compound  symmetry  system  lab value  functional  volume [Å³ per atom]
Pd  Fm-3m  +1.6% uniaxial strain along [111]  unstrained Pd (Fm-3m): volume 14.71 Å³/atom (diffraction)  HSE06 hybrid DFT  15.0
MgHfN2  P3m1  -  -  r2SCAN+rVV10  12.3
Ga3AlN2P2  P3m1  +0.75% uniaxial strain along [11-20]  -  PET-OMat-S (machine-learned potential)  16.1
theta-Al2O3  C2/m  -2% biaxial strain in the (001) plane  unstrained Al2O3 (C2/m): volume 9.37 Å³/atom (diffraction)  DFT-LDA  9.0
BaAgBiSe3  P21/m  -  -  DFT (PBEsol)  28.0
TiPtGe  P-6m2  -  -  SevenNet-0 (machine-learned potential)  15.5
TiTaNi2Al4  Pmm2  -  -  HSE03+SOC  14.3
SrCaAlNbO6  F-43m  -  -  HSE06 hybrid DFT  11.5